DFT results

Calculations on B1 silver fluoride with optB88-vdW (remark: without LO-TO splitting) yield a highest zone-center phonon frequency of 182 cm⁻¹. In experiments on it, the zone-centre TO phonon is 176 cm⁻¹ (low temperature).
Calculations on half-Heusler titanium cobalt antimonide (F-43m) with r²SCANh yield a Debye temperature of 443 K. When it is measured, the Debye temperature is 416 K (polycrystal, from elastic constants, from speeds of sound).
Calculations on rutile-type zinc fluoride with B3LYP (remark: of the electrons alone, at long wavelengths) yield a refractive index of 1.52 and a birefringence of 0.0335. Measurements on it find a refractive index of 1.497 (rutile, single crystal).
With PBE, we obtain for AgI (F-43m) (remark: of the electrons alone, at long wavelengths) a refractive index of 2.26 and a birefringence of 0.000. In the lab, it shows a refractive index of 2.22 (sphalerite, at 589 nm). In the lab, AgI (iodyrite, P63mc) shows a size of the birefringence of 0.01 (single crystal, at 589 nm).
Calculations on CuSiO3·H2O (R-3) with LAK yield a net magnetic moment of 0.0 μB per atom.
With r²SCAN+D3, we obtain for cadmium telluride (CdTe) a formation energy of -0.5 eV per atom. In experiments on CdTe (F-43m), the formation enthalpy is -92 kJ/mol (298 K).
With MS2, we obtain for Na7Co2O6 (C2/c) a formation energy of -1.3 eV per atom.
With rVV10, we obtain for T′-neodymium cuprate a lattice constant a of 3.998 Å and a lattice constant c of 12.376 Å. In the lab, Nd2CuO4 (I4/mmm) shows a = 3.944, c = 12.169 Å (tetragonal T' structure, single crystal, neutron diffraction).
With BLYP, we obtain for Co2Al5 intermetallic (P6_3/mmc) a longitudinal speed of sound of 6.99 km/s, a transverse speed of sound of 4.10 km/s and a Debye temperature of 557 K. In experiments on Co2Al5 (P63/mmc), the Debye temperature is 601 K (single crystal, calorimetric, relaxation calorimetry).
With vdW-DF2, we obtain for CoP3 (Im-3) an elastic constant C33 of 252 GPa, an elastic constant C44 of 96.6 GPa and an elastic constant C66 of 96.6 GPa.
Calculations on CrB-type scandium monosilicide with HSEsol yield a lattice constant a of 3.957 Å, a lattice constant b of 9.813 Å and a lattice constant c of 3.629 Å. Experimentally, it has a = 3.988, b = 9.882, c = 3.659 Å (powder, experimental cell quoted from ICSD 42946, on the paper's own axes).
With LAK, we obtain for Li3NiCoMnO6 (C2) a volume of 9 Å³ per atom.